Computed values

When LiFeGaF6 in P321 is calculated with DFT-r2SCAN, the magnetic moment is 0.4 μB/atom.
We ran RPBE on MnFe3Pt2Co2 in Pmmm and found that its magnetic moment is 1.9 μB/atom.
We ran PBE+U on Li₃AuCr₂O₆ in C2/m and found that its magnetic moment is 0.0 μB/atom.
When MnFe₂Ni₅ in C222 (+3% biaxial strain in the (001) plane, other dimensions held) is calculated with DFT-PBEsol, the magnetic moment is 1.5 μB/atom.
When MgAgAs-type ErNiSb (-2.25% biaxial strain in the (001) plane) is calculated with DFT-r2SCAN, the magnetic moment is 1.0 μB/atom.
When MoNbN2 in P4/mmm (on the lattice of HfNbN2) is calculated with DFT-PBE, the magnetic moment is 0.0 μB/atom.
When MnTe in Cmc2₁ is calculated with BLYP+U, the magnetic moment is 0.0 μB/atom.
We ran DFT-PBE on a sheet of NiO (on the lattice of SnO) and found that its magnetic moment is 0.3 μB/atom.
We ran DFT-PBEsol on Cr2OSBr2 in Pmm2 and found that its magnetic moment is 1.0 μB/atom.
We ran DFT-r2SCAN on face-centered cubic Co and found that its magnetic moment is 1.9 μB/atom. When it is measured, the saturation moment per atom is 1.75 μB (fcc, 0 K).
When MnS in F-43m (at 2 GPa) is calculated with DFT-r2SCAN, the magnetic moment is 2.5 μB/atom.
We ran DFT-r2SCAN on H₃Cu₂O₃I in R-3m and found that its magnetic moment is 0.2 μB/atom.
We ran DFT-PBEsol on MnNiSe₂ in P-3m1 and found that its magnetic moment is 0.8 μB/atom.
When Li2CuO2 in Immm is calculated with DFT-r2SCAN, the magnetic moment is 0.2 μB/atom. In the lab, it shows a saturation moment per atom of 0.198 μB (single crystal, in a saturating field, 1.45 K, pulsed-field magnetization to 60 T).
When a sheet of VSeTe is calculated with DFT-PBEsol, the magnetic moment is 0.3 μB/atom.
We ran DFT-PBEsol on MnFe₂Pd₄Pt₅ in Pmm2 and found that its magnetic moment is 1.1 μB/atom.
We ran PBE+U on KNiP3O9 in R3 and found that its magnetic moment is 0.1 μB/atom.
When VSnS₂Se₂ in P3m1 (-0.8% biaxial strain in the (0001) plane) is calculated with r2SCAN+rVV10, the magnetic moment is 0.2 μB/atom.
When La₂Co₃ in Cmce (+0.8% uniaxial strain along [001]) is calculated with r2SCAN+rVV10, the magnetic moment is 0.5 μB/atom.
When PbReSe4 in P3m1 (at 0.5 GPa) is calculated with LDA (VWN), the magnetic moment is 0.1 μB/atom.
We ran PBE+U on La₂Mn₂O₃Se₂ in I4/mmm and found that its magnetic moment is 0.0 μB/atom.
When Li₆CoSn₂ in P-62m is calculated with DFT-PBEsol, the magnetic moment is 0.1 μB/atom.
We ran rSCAN on D022 Mn₃Ga and found that its magnetic moment is 0.5 μB/atom. In experiments on it, the saturation moment per atom is 0.25 μB (tetragonal D0_22, approximate value).
When PrBi2O4Br in P4/mmm is calculated with DFT-r2SCAN, the magnetic moment is 0.2 μB/atom.